Compound	Symmetry	System	Method	Remark	Result	measured
CdB2GeO6	R-3	-	r2SCAN	-	lattice constant a 4.695 Å; lattice constant c 15.23 Å; density 5.185 g/cm³; mean distance to the nearest neighbour 1.521 Å	-
Pd$_{4}$Se	P-42$_{1}$c, No. 114	uniaxial [001] strain of +2.4%	r2SCAN	-	lattice constant a 5.222 Å; lattice constant c 5.827 Å; density 10.55 g/cm³; mean distance to the nearest neighbour 2.459 Å; shortest distance from Se to its first shell of neighbours 2.459 Å; longest distance from Se to its first shell of neighbours 2.532 Å	unstrained Pd4Se (P-421c): density 10.74 g/cm³ (pycnometry); unstrained Pd4Se (tetragonal, P-421c): a = 5.232, c = 5.647 Å
BeAg2GeS4	I-4	-	r2SCAN	-	lattice constant a 5.667 Å; lattice constant c 9.842 Å; density 4.472 g/cm³; mean distance to the nearest neighbour 2.241 Å; shortest distance from S to its first shell of neighbours 2.116 Å; longest distance from S to its first shell of neighbours 2.559 Å	-
B$_{2}$PSb	R3m, No. 160	-	r2SCAN	-	lattice constant a 3.469 Å; lattice constant c 17.08 Å; density 4.880 g/cm³; mean distance to the nearest neighbour 2.033 Å	-
AlGa$_{2}$PO$_{7}$	Cm, No. 8	-	r2SCAN	-	lattice constant a 6.271 Å; lattice constant b 7.932 Å; lattice constant c 5.006 Å; density 4.353 g/cm³; mean distance to the nearest neighbour 1.693 Å; β of the conventional cell 108.5 °	-
dreyerite (bismuth vanadate)	-	-	r2SCAN	-	lattice constant a 7.309 Å; lattice constant c 6.454 Å; density 6.240 g/cm³; mean distance to the nearest neighbour 1.829 Å; shortest distance from Bi to its first shell of neighbours 2.386 Å; longest distance from Bi to its first shell of neighbours 2.512 Å	a = 7.307, c = 6.466 Å, density 6.25 g/cm³ (dreyerite, X-ray)
AgAuGa4	P4/mmm	-	r2SCAN	-	lattice constant a 4.300 Å; density 8.452 g/cm³; mean distance to the nearest neighbour 2.646 Å; mean distance from Au to its 8 nearest neighbours 2.643 Å	-
D022 tantalum trialuminide	-	-	r2SCAN	-	lattice constant a 3.836 Å; lattice constant c 8.504 Å; density 6.951 g/cm³; mean distance to the nearest neighbour 2.712 Å; shortest distance from Ta to its first shell of neighbours 2.712 Å; longest distance from Ta to its first shell of neighbours 2.863 Å	a = 3.839, c = 8.535 Å (D022), density 7.02 g/cm³ (given as specific gravity)
ordered Ba$_{0.75}$Sr$_{0.25}$GaSi	P-6m2, No. 187	uniaxial [0001] strain of -1.5%	PBEsol	doubtful	lattice constant a 8.426 Å; shortest distance from Ga to its first shell of neighbours 2.421 Å; longest distance from Ga to its first shell of neighbours 2.445 Å	-
Ta$_{3}$WCo$_{2}$	Fmm2, No. 42	biaxial ε$_{∥}$ = +0.75%, (001) plane	r2SCAN	-	lattice constant a 4.940 Å; lattice constant b 8.667 Å; lattice constant c 8.435 Å; density 15.54 g/cm³; mean distance to the nearest neighbour 2.546 Å; shortest distance from W to its first shell of neighbours 2.599 Å	-
Cs$_{4}$Cu$_{3}$Ag	Pmm2, No. 25	-	r2SCAN	-	lattice constant a 4.730 Å; lattice constant b 5.430 Å; lattice constant c 12.43 Å; density 4.317 g/cm³; mean distance to the nearest neighbour 2.987 Å; shortest distance from Cs to its first shell of neighbours 3.414 Å	-
MgZnS2	Pna21	-0.5% biaxial strain in the (001) plane	r2SCAN	-	lattice constant a 6.741 Å; lattice constant b 7.802 Å; lattice constant c 6.387 Å; density 3.041 g/cm³; mean distance to the nearest neighbour 2.359 Å; shortest distance from Mg to its first shell of neighbours 2.433 Å	-
ordered GaTe$_{0.25}$Se$_{0.25}$S$_{0.5}$	Cm, No. 8	biaxial ε$_{∥}$ = +2%, (100) plane	r2SCAN+D3(BJ)	-	lattice constant a 16.24 Å; lattice constant b 3.843 Å; lattice constant c 6.607 Å; density 4.450 g/cm³; mean distance to the nearest neighbour 2.415 Å; shortest distance from Te to its first shell of neighbours 2.623 Å	-
In$_{2}$Al$_{5}$As$_{6}$Sb	R3m, No. 160	biaxial ε$_{∥}$ = -2.25%, (0001) plane	r2SCAN	-	lattice constant a 4.045 Å; lattice constant c 72.34 Å; density 4.548 g/cm³; mean distance to the nearest neighbour 2.491 Å; shortest distance from Sb to its first shell of neighbours 2.645 Å; longest distance from Sb to its first shell of neighbours 2.698 Å	-
ordered K$_{0.5}$Na$_{0.5}$Mg$_{0.25}$Zn$_{0.75}$P	Fmm2, No. 42	uniaxial [100] strain of +2%	HSE06	-	lattice constant a 8.490 Å; lattice constant b 8.353 Å; lattice constant c 14.92 Å; density 2.941 g/cm³; mean distance to the nearest neighbour 2.722 Å; shortest distance from P to its first shell of neighbours 2.468 Å	-
Ga2Al2PSb3	Amm2	-	r2SCAN	-	lattice constant a 4.234 Å; lattice constant b 8.472 Å; lattice constant c 11.96 Å; density 4.563 g/cm³; mean distance to the nearest neighbour 2.521 Å	-
PdCu$_{3}$	P6$_{3}$/mmc, No. 194	-	r2SCAN	-	lattice constant a 5.203 Å; lattice constant c 4.224 Å; density 9.963 g/cm³; mean distance to the nearest neighbour 2.559 Å	-
CaYIr$_{4}$	F-43m, No. 216	-	r2SCAN	-	lattice constant a 7.532 Å; density 13.96 g/cm³; mean distance to the nearest neighbour 2.815 Å	-
OsHBr$_{6}$	C2/m, No. 12	-	r2SCAN+D3(BJ)	-	lattice constant a 6.554 Å; lattice constant b 11.15 Å; lattice constant c 6.381 Å; density 5.165 g/cm³; mean distance to the nearest neighbour 2.160 Å; β of the conventional cell 112.4 °	-
ordered BaSi$_{0.5}$Ge$_{0.5}$O$_{3}$	P2$_{1}$, No. 4	-	PBEsol	-	lattice constant a 4.567 Å; lattice constant b 12.64 Å; lattice constant c 5.637 Å; density 4.810 g/cm³; β of the conventional cell 90.19 °	-
Cu$_{2}$ZnGeTe$_{2}$Se$_{2}$	P1, No. 1	-	r2SCAN	-	lattice constant a 5.810 Å; lattice constant b 5.812 Å; lattice constant c 7.059 Å; density 5.775 g/cm³; mean distance to the nearest neighbour 2.455 Å	-
SnPt$_{2}$S$_{4}$Se$_{2}$	P3m1, No. 156	uniaxial [1-100] strain of -1.5%	r2SCAN+D3(BJ)	-	lattice constant a 3.600 Å; lattice constant c 16.58 Å; density 7.030 g/cm³; mean distance to the nearest neighbour 2.469 Å; shortest distance from Se to its first shell of neighbours 2.473 Å; longest distance from Se to its first shell of neighbours 2.658 Å	-
HfIrCu	Cmcm	-0.75% biaxial strain in the (010) plane	r2SCAN	-	lattice constant a 4.160 Å; lattice constant b 9.174 Å; lattice constant c 5.019 Å; density 15.06 g/cm³; mean distance to the nearest neighbour 2.602 Å; shortest distance from Hf to its first shell of neighbours 2.703 Å	-
HfTiNbSn	P4mm	-	r2SCAN	-	lattice constant a 3.516 Å; lattice constant c 6.314 Å; density 9.321 g/cm³; mean distance to the nearest neighbour 2.904 Å	-